Calculated properties

Experimentally, GaN (F-43m) has a highest zone-centre phonon of 552 cm⁻¹. When gallium nitride (P-6m2, hexagonal) is calculated with rVV10 (remark: without LO-TO splitting), the highest-frequency Γ mode without LO–TO splitting is 694 1/cm.
When α-quartz GeO2 (P3221) (+1% biaxial strain in the (0001) plane) is calculated with LAK (remark: doubtful), the direction-averaged hole mass m_h (harmonic mean) is 4.948 m_0.
Measurements on BaZrO3 (Pm-3m) find a smallest direct gap of 5.3 eV (cubic perovskite, Gamma-Gamma). We ran GW (G₀W₀@PBE) on cubic barium zirconate (Pm-3m, cubic) and found that its theoretical smallest direct gap is 4.851 eV.
We ran WC on a sheet of TiTe2 (remark: without LO-TO splitting) and found that its highest-frequency Γ mode without LO–TO splitting is 264 1/cm.
We ran DFT-PBEsol on VTaO4 (Cmmm) and found that its magnetization M is 0.32 μ_B/atom.
We ran DFT-r2SCAN on ordered Hg0.5Zn0.5Se (P3m1, trigonal) (P3m1 site ordering, fraction of unlike pairs = 38%) and found that its relative energy vs. the P3m1 ordering with 25% heteroatomic pairs is 0.301 meV per atom.
As measured, LuTaO4 (P2/c) has a volume of 11.92 Å³/atom (diffraction). We ran DFT-PBEsol on M-type lutetium tantalate (remark: doubtful) and found that its average volume per atom is 11.7 Å3/atom.
We ran rSCAN on La2ScGaO6 (Fm-3m, cubic) (remark: doubtful: it includes the strain energy of another functional's geometry) and found that its heat of formation is -3.36 eV atom⁻¹.
Experiment gives Au (Fm-3m) a shear modulus of 29 GPa, a Young's modulus of 74.5 GPa (electrodeposit), a C11 of 191 GPa (fcc) and a C12 of 163.1 GPa (fcc, 300 K). We ran DFT-PBEsol on gold and found that its density of electronic states g(E) within roughly 0.2 eV on either side of the Fermi level is 0.282 states/eV per atom, its avg. Fermi velocity v_F is 13.42 10⁵ m/s, its Hill shear modulus is 25.08 GPa, its VRH-averaged elastic modulus E is 71.85 GPa, its c11 is 195.8 GPa and its c12 is 167.9 GPa.
When MgCdCo4O6 (P3m1, trigonal) is calculated with DFT-PBE, the largest local spin magnetic moment μ_spin is 2.546 μB.
We ran DFT-PBE on a sheet of ZrPtSSe3 (remark: doubtful) and found that its ionization energy is 5.38 eV.
When B2NP (R3m, rhombohedral) is calculated with GFN1-xTB (tight binding) (remark: without LO-TO splitting), the highest-frequency Γ mode without LO–TO splitting is 953 1/cm.